Hf<sub>2</sub>S [P6<sub>3</sub>/mmc]; PBEsol; computed E<sub>g</sub> 0.00 eV
HfSnS<sub>2</sub>Se<sub>2</sub>, two-dimensional crystal; LDA (remark: doubtful); vacuum work function 6.30 eV
ZrCl<sub>4</sub> [P2/c], uniaxial strain ε = -1% along [100]; r²SCAN+rVV10 (remark: doubtful); electron effective mass m* 3.24 mₑ
SrSnO<sub>2</sub>S [P4/mmm]; r2SCAN; computed E<sub>g</sub> 0.00 eV
MgCaO<sub>2</sub> [Pmn2<sub>1</sub>]; MACE-MPA-0 (machine-learned potential); V/N 14.0 Å³/atom
Ta<sub>4</sub>WC<sub>5</sub> [R-3m]; PBE; lattice parameter along the a axis 3.154 angstrom; lattice parameter c 38.58 angstrom; theoretical density 14.51 g/cm3; average nearest-neighbor distance 2.224 angstrom; shortest C–neighbor distance in the first coordination shell 2.206 angstrom; d<sub>max</sub> from C to its first coordination shell 2.241 angstrom
Ba<sub>3</sub>TaTi<sub>2</sub>O<sub>9</sub> [Cmmm]; SevenNet-l3i5 (machine-learned potential); min. optical phonon freq. at Γ (imag. as negative) -29.50 cm⁻¹
B2 TaMo, sheared by +1.8% between the [001] and [110] axes; PBE (remark: without LO-TO splitting); ω<sub>max</sub>(Γ) 222 cm⁻¹
WS<sub>2</sub>, two-dimensional crystal, in the WSe<sub>2</sub> lattice; PBE; computed E<sub>g</sub>^dir 1.353 eV
Sn<sub>5</sub>C<sub>3</sub>Ge<sub>2</sub> [P3m1]; RPBE; average DOS within approximately ±0.2 eV of the Fermi level 0.220 states/eV per atom
3R-MoSSe; PBE+D3(BJ); computed E<sub>g</sub> 0.67 eV [measured: MoSSe (Janus 1H monolayer, P3m1): optical gap 1.75 eV (monolayer, 77 K, photoluminescence)]
CsRbSnI<sub>6</sub> [F-43m], uniaxial strain ε = +1.5% along [111]; PBEsol+D3(BJ); V/N 39.5 Å³/atom
α-SnO [P4/nmm], +1.5% equibiaxial strain in (001); rev-vdW-DF2; lattice strain perpendicular to the (001) planes -1.280 %
TiMoSe<sub>4</sub> [P-6m2], uniaxial strain ε = +1% along [0001]; LDA (remark: doubtful); average DOS within approximately ±0.2 eV of the Fermi level 0.229 states/eV per atom
Al<sub>4</sub>PSbAs<sub>2</sub> [I-4], +2.4% biaxial strain in (001), no Poisson relaxation; PBE0; computed E<sub>g</sub> 2.37 eV
In<sub>5</sub>GaN<sub>6</sub> [Pm]; PET-OMat-S (machine-learned potential); V/N 15.3 Å³/atom
hexagonal La2O3 [P-3m1], -0.75% uniaxial strain along [1-100]; PBEsol; average strain perpendicular to the loading direction 0.329 %
alpha-CsPbI<sub>3</sub>, P = 1 GPa; PBEsol; V/N 46.6 Å³/atom [measured: CsPbI3 (Pnma) at ambient pressure: volume 44.51 Å³/atom (295 K, diffraction)]
Sc<sub>2</sub>In<sub>3</sub>AlN<sub>6</sub> [P2/m]; vdW-DF (remark: doubtful); hole effective mass (harmonic mean over directions) 0.670 mₑ
NiAl [R-3m], +4.5% equibiaxial strain in (0001); SevenNet-l3i5 (machine-learned potential); V/N 13.2 Å³/atom [measured: unstrained NiAl (Pm-3m): volume 11.96 Å³/atom (diffraction)]
RuPtCu2Al8 [C222]; PBEsol; average DOS within approximately ±0.4 eV of the Fermi level 0.430 states/eV per atom
KLaSn<sub>2</sub>O<sub>6</sub> [P4/mmm], uniaxial strain ε = +1.5% along [001]; HSE06@PBE; computed E<sub>g</sub>^dir 3.567 eV
wurtzite GaSb [P6<sub>3</sub>mc]; PBEsol; V/N 28.6 Å³/atom
Li<sub>2</sub>SiO<sub>3</sub> [Cmc2<sub>1</sub>], -1.2% equibiaxial strain in (001); r2SCAN; electron effective mass m* 0.57 mₑ
Sn<sub>5</sub>SSe<sub>4</sub> [R-3m], -1% equibiaxial strain in (0001); PBEsol; V/N 25.5 Å³/atom
ScFeCl<sub>6</sub>, two-dimensional crystal, isotropic in-plane strain of +1%; PBEsol (remark: doubtful); electron effective mass m* 3.49 mₑ
Zn<sub>2</sub>SnGeO<sub>6</sub> [R3]; PBE; formation energy from the elements -1.48 eV per atom
YScTa<sub>2</sub>O<sub>8</sub> [P2], -1.6% equibiaxial strain in (001); GLLB-SC (remark: doubtful); electron effective mass m* 1.85 mₑ
ScInSi<sub>2</sub>O<sub>7</sub> [C2], P = 12 GPa; optB88-vdW; electron effective mass m* 0.55 mₑ
zinc-blende SiGe [F-43m], +1.6% biaxial strain in (001), no Poisson relaxation; optB88-vdW; computed E<sub>g</sub> 0.60 eV [measured: Si0.5Ge0.5 (alloy, amorphous): optical gap 1.43 eV (film, hydrogenated a-Si,Ge:H, about 50 at.% Ge, magnetron sputtered, Tauc plot)]
WRuO<sub>4</sub> [P-42<sub>1</sub>m]; PET-MAD-S 1.6 (machine-learned potential); V/N 10.9 Å³/atom
NbMoN2 [Pmm2]; RPBE; average DOS within approximately ±0.2 eV of the Fermi level 0.417 states/eV per atom